At the r²SCAN level, AgAuI2 [C2/m] shows a cell volume per atom of 35.2 A^3/atom.
According to LDA, BiSbTe5 [Cm] (ε_[010] = -3%, uniaxial) (remark: without LO-TO splitting) has an ω_max(Γ) of 171 cm⁻¹.
According to GGA-PBEsol, MgSn3O4 [Cmcm] (fixed MgZn3O4 cell) has a mean NN distance of 1.918 Å and a ⟨d⟩ from the Sn site to its 4 NNs of 2.199 Å.
According to r²SCAN, LaYS2 [P4/mmm] has a cell volume per atom of 23.4 A^3/atom.
At the GGA-PBEsol level, Ag3TaS2Te2 [C2] (fixed Ag3BiS2Te2 cell) (remark: without LO-TO splitting) shows an ω_max(Γ) of 373 cm⁻¹.
According to GGA-PBEsol, CsC2O2 [C2/m] (ε_[010] = -1.2%, uniaxial) has a lowest ω_opt(Γ) (< 0 if imaginary) of 53.12 cm⁻¹, an average electronic part of the relative permittivity of 2.777 and a directionally averaged long-wavelength refractive index of 1.666.
According to GGA-PBEsol, VNbSiGe [Pmm2] has a density of states within about 0.2 eV of the Fermi energy of 0.548 states/eV per atom, a mean magnitude of the group velocity on the Fermi surface of 4.269 10⁵ m/s, a shear modulus (VRH average) of 57.73 GPa, a Young's modulus (Voigt–Reuss–Hill average) of 155.8 GPa, an intraband plasma frequency ωp (isotropic average) of 4.689 eV and a (ρλ)_avg over directions of 11.80 10⁻¹⁶ Ω m².
At the rVV10 level, TaZr2S6 [P-3m1] shows a lowest ω_opt(Γ) (< 0 if imaginary) of 23.91 cm⁻¹.
According to HSE, RbYSnBr6 [P312] has a calculated lowest direct bandgap of 4.311 eV.
At the r²SCAN level, NbO [Pm-3m] (+1% isotropic strain within the (110) plane) shows a density of states within about 0.2 eV of the Fermi energy of 0.341 states/eV per atom, a strain energy per atom of 3.804 meV per atom and a mean in-plane stress σ∥ (positive = tensile) of 4.817 GPa.
According to optPBE-vdW, AgCu2PS4 [I-42m] has a formation energy of -0.33 eV atom⁻¹.
At the SevenNet-l3i5 (machine-learned potential) level, Cu2MgGeS2Te2 [Fmm2] shows a cell volume per atom of 24.1 A^3/atom.
According to GGA-PBEsol, AcAg2BS4 [I222] (ε_[100] = -1.2%, uniaxial) (remark: without LO-TO splitting) has an ω_max(Γ) of 642 cm⁻¹.
At the HSE level, Ru2AgGa4 [I4/mmm] shows a lowest ω_opt(Γ) (< 0 if imaginary) of 36.96 cm⁻¹.
According to r²SCAN+D3(BJ), Sn3Se2Te4 [P-3m1] (on the lattice of Zr3Se2Te4) (remark: without LO-TO splitting) has an ω_max(Γ) of 240 cm⁻¹.
According to GGA-PBEsol, WTi3N4 [Cmm2] has an elastic Debye temperature θD of 775.1 K.
At the HSE level, Ge7C [Amm2] shows a transverse elastic wave velocity in the polycrystal of 3.306 km/s and an elastic Debye temperature θD of 400.9 K.
According to r²SCAN, CdMgZnTe3 [Cm] has a cell volume per atom of 32.4 A^3/atom.
At the HSE level, LaMoN3 [Cmcm] shows a lowest ω_opt(Γ) (< 0 if imaginary) of 80.97 cm⁻¹.
At the r²SCAN level, EuGe2-type BaSi2 (at 2 GPa) shows a cell volume per atom of 24.6 A^3/atom. As measured, BaSi2 (P-3m1) at ambient pressure has a volume of 25.20 Å³/atom (diffraction).
At the SG4 level, Ba6ZrTe3Se5 [Fmm2] shows a calculated bandgap of 1.45 eV.
At the PET-OMat-S (machine-learned potential) level, TaAu2Al [P6_3/mmc] shows a lowest ω_opt(Γ) (< 0 if imaginary) of -46.94 cm⁻¹.
At the PET-MAD-S 1.6 (machine-learned potential) level, CaMgSe2 [R-3m] shows a formation energy of -1.89 eV atom⁻¹.
At the AK13 level, n = 2 Ruddlesden–Popper Sr3Ti2O7 (+1.6% isotropic strain within the (001) plane) shows an average electronic part of the relative permittivity of 4.849, a directionally averaged long-wavelength refractive index of 2.202 and a birefringence (ne − no) of -0.034. In experiments on unstrained Sr3Ti2O7 (I4/mmm), the electronic permittivity is 4.7 (powder, infrared reflectivity fit).